Simulation summary

Q: What does r²SCAN give for Ca₁₁Re₄O₂₄ (I4₁, #80)?
A: The average volume per atom is 12.7 A^3/atom.
Experiment gives it a volume of 12.64 Å³/atom (diffraction).

Task: estimate the r²SCAN result for MgAg₆Zn₅ (Immm, #71).
Answer: ρλ along the worst axis 10.6 ×10⁻¹⁶ Ω m²

Q: What does r²SCAN give for LaMgAg2Al (I-4m2)?
A: The minimum Ag–Al interatomic distance is 2.70 angstrom, the minimum Mg–Ag interatomic distance is 2.70 angstrom and the minimum La–Ag interatomic distance is 3.38 angstrom.

Task: estimate the r²SCAN+U shifted to the HSE06 gap result for Sr₅Ca₃Mn₇TiO₂₄ (Cm, #8).
Answer: refractive index along the b axis at 589 nm 2.88, principal refractive index at 589 nm (axis inclined 16° to c) 2.91 and refractive index at 589 nm in a direction 16° from the a axis 2.91

Q: What does r²SCAN+rVV10 shifted to the HSE06 gap give for Cs₂NbCl₄F₂ (C2/m, #12)?
A: The calculated optical absorption onset relative to Eg is 0.63 eV, the photon energy at which the direct absorption coefficient reaches 10 μm⁻¹ is 3.24 eV, the α at 589 nm (direct transitions only) is 0.00 per μm and the theoretical maximum power conversion efficiency of a 0.5 μm thick solar cell from direct absorption is 1.2 %.

Q: What does r²SCAN+rVV10 give for Cs₃Au₂I₇ (I4/mmm, #139)?
A: The 5p orbital population per Cs atom (occupied states) is 6.0, the occupied Cs 5p band center relative to the Fermi level is -8.17 eV, the 5d orbital population per Au atom (occupied states) is 9.5, the occupied Au 5d band center relative to the Fermi level is -4.04 eV, the 5p orbital population per I atom (occupied states) is 5.4 and the occupied I 5p band center relative to the Fermi level is -2.18 eV.

Task: estimate the r²SCAN result for RaPdO₂ (Cmcm, #63).
Answer: EFG tensor eigenvalue Vzz for Ra -43.1 ×10²¹ V/m², EFG asymmetry parameter η at the Ra site 0.64, EFG tensor eigenvalue Vzz for O -11.5 ×10²¹ V/m², EFG asymmetry parameter η at the O site 0.03, unsigned quadrupole coupling constant (QCC) of O 7.11 MHz and highest NQR transition frequency for O 2.13 MHz

Task: estimate the HSE06 result for K₂AgPa₂Se₆ (C2/c, #15).
Answer: calculated direct gap Eg^dir 1.11 eV

Q: What does r²SCAN give for TlRaIO₆ (P312, #149)?
A: The effective mass of holes in the a–b plane is 9.3 mₑ and the mh* (∥ c) is 7.7 mₑ.

Q: What does r²SCAN give for Y₈GeP₃S₄ (R-3m, #166)?
A: The occupied P 3p band center relative to the Fermi level is -3.29 eV, the 3p orbital population per S atom (occupied states) is 4.7 and the occupied S 3p band center relative to the Fermi level is -5.09 eV.

Q: What does r²SCAN give for Hf2Zn2In (Cmmm)?
A: The elastic stiffness C44 is 74.0 GPa, the elastic stiffness C55 is 92.1 GPa and the elastic stiffness C66 is 86.9 GPa.

Task: estimate the r²SCAN+rVV10 result for C18H16O4 (P-1).
Answer: electron DOS effective mass 5.4 mₑ, electron effective density of states (Nc) at 300 K 3.2e+20 cm⁻³, gap to the next-higher conduction band 0.19 eV, hole DOS mass mdh 15 mₑ, valence band effective density of states Nv at 300 K 1.4e+21 cm⁻³ and energy offset between the first and second valence bands 0.28 eV

Task: estimate the r²SCAN result for AgAu5 (P4/mmm).
Answer: ρλ along the worst axis 10.8 ×10⁻¹⁶ Ω m²

Task: estimate the r²SCAN+U result for Ba₂CeWO₆ (P-1, #2).
Answer: magnitude of ms(Ce) with SOC 0.92 Bohr magnetons and magnitude of ms(W) with SOC 0.41 Bohr magnetons

Task: estimate the r²SCAN+rVV10 result for PaOBr3 (C2/m).
Answer: hole effective mass along the b axis 1.3 mₑ, mh at 12° to the (100) plane normal 2.3 mₑ and mh at 12° to [001] 5.2 mₑ

Q: What does r²SCAN give for Y₂Au₄Al₃ (Cmce, #64)?
A: The formation energy is -0.76 eV/atom.